Simulation summary

Al3B2As5 (I-4m2) by r2SCAN meta-GGA -> cell volume per atom 19.0 Å³ per atom
Pd2B (Pnnm), -1.6% uniaxial strain along [010] by r2SCAN meta-GGA -> cell volume per atom 12.7 Å³ per atom [experimental value: unstrained Pd2B (Pnnm): volume = 12.47 Å³/atom (diffraction)]
Cs2TiI6 (Fm-3m) by N12 -> cell volume per atom 44.1 Å³ per atom
calcium peroxide (I4/mmm), at 4 GPa by DFT (PBEsol) -> cell volume per atom 11.3 Å³ per atom
AgNCO (Cmcm) by r2SCAN+rVV10 -> cell volume per atom 14.3 Å³ per atom
V5Se4 (I4/m), +4.5% uniaxial strain along [100] by DFT (PBEsol) -> cell volume per atom 15.7 Å³ per atom
PtLi8 (I4/mmm) by r2SCAN meta-GGA (remark: doubtful) -> cell volume per atom 16.9 Å³ per atom
Sr3Zn2Sn2 (Immm) by PET-MAD-S 1.6 (machine-learned potential) -> cell volume per atom 30.8 Å³ per atom
H6SeSBr2 (R3m), +1% biaxial strain in the (0001) plane by HSE06+D3 -> cell volume per atom 16.4 Å³ per atom
MnTiCl6 (R-3) by r2SCAN meta-GGA -> cell volume per atom 22.6 Å³ per atom
magnesium molybdate (I4_1/a) by r2SCAN meta-GGA -> cell volume per atom 10.9 Å³ per atom [experimental value: MgMoO4 (C2/m): volume = 13.23 Å³/atom (293 K, diffraction)]
Zr5Si4 (R-3m), +1.5% biaxial strain in the (0001) plane by DFT (PBEsol) -> cell volume per atom 19.7 Å³ per atom
NbW2S2Se4 (P3m1) by BEEF-vdW -> cell volume per atom 22.3 Å³ per atom
Rb3CoH6 (Fm-3m) by HSE06 hybrid DFT -> cell volume per atom 15.6 Å³ per atom
InLaGe2O7 (C2/m) by DFT (PBEsol) -> cell volume per atom 13.9 Å³ per atom
Nb5Si3 (I4/mcm), -2.4% biaxial strain in the (110) plane by DFT (PBEsol) -> cell volume per atom 15.3 Å³ per atom [experimental value: unstrained Nb5Si3 (I4/mcm): volume = 15.91 Å³/atom (diffraction)]
PdGe2 (Cmce) by CHGNet 0.3.0 (machine-learned potential) -> cell volume per atom 17.7 Å³ per atom
MgZn3Se4 (P-4m2) by PET-OMat-S (machine-learned potential) -> cell volume per atom 24.4 Å³ per atom
Ni5Mn3 (I4/mmm) by MACE-MPA-0 (machine-learned potential) -> cell volume per atom 12.0 Å³ per atom
BeHg4S5 (P3m1) by PET-OMAD-S (machine-learned potential) -> cell volume per atom 23.0 Å³ per atom
Nb2TaW6 (C2/m) by HSE12 -> cell volume per atom 16.3 Å³ per atom
TaRh (Cmmm) by DFT (PBEsol) -> cell volume per atom 15.5 Å³ per atom
CeAg3Sb2 (P-3m1) by DFT (PBEsol) -> cell volume per atom 22.1 Å³ per atom
FeRuIr4 (P2/m) by PET-OMat-S (machine-learned potential) -> cell volume per atom 13.8 Å³ per atom